GaAlAs2 [Pmn21] | GFN1-xTB (tight binding) | atomic volume 23 Å^3/atom
ZnGaAlO4 [Imma] | MACE-MPA-0+D3(BJ) (machine-learned potential) | atomic volume 10 Å^3/atom
V4Fe4BiSb3 [P-43m] | DFT-r2SCAN | atomic volume 16 Å^3/atom
titanium(III) nitride (TiN) [I4/mmm] | DFT-PBE | atomic volume 10 Å^3/atom; vs lab value: TiN (Fm-3m): volume = 9.49 Å³/atom (diffraction)
CoPd [R-3m] | PET-OMat-S (machine-learned potential) | atomic volume 13 Å^3/atom
Mg4AsCl5 [P-62m] | DFT-r2SCAN | atomic volume 25 Å^3/atom
tungsten(VI) sulfide (WS3) [Pm-3m] | DFT-PBEsol | atomic volume 25 Å^3/atom
CdHgTe2 [P-4m2] | RPBE | atomic volume 38 Å^3/atom
K2AgSb [Cmcm] | SevenNet-l3i5 (machine-learned potential) | atomic volume 35 Å^3/atom; vs lab value: K2AgSb (C2221): volume = 33.97 Å³/atom (diffraction)
caesium hexafluoroantimonate (CsSbF6) [R-3] | DFT-PBE | atomic volume 20 Å^3/atom; vs lab value: volume = 18.62 Å³/atom (diffraction)
Au4Ag [C2/m] | EAM (force field) | atomic volume 17 Å^3/atom
PdNiSi2 [Pmc21] | MACE-MPA-0 (machine-learned potential) | atomic volume 13 Å^3/atom
cubic Mn3Ga [Fm-3m] | DFT-PBEsol (remark: not the ground state) | atomic volume 11 Å^3/atom
In2GaAlO6 [R3] | SevenNet-l3i5 (machine-learned potential) | atomic volume 11 Å^3/atom
cubic CsHgCl3 [Pm-3m] | TPSS | atomic volume 31 Å^3/atom; vs lab value: volume = 32.20 Å³/atom (diffraction)
La2AlRu3 [R-3m] | DFT-PBE | atomic volume 19 Å^3/atom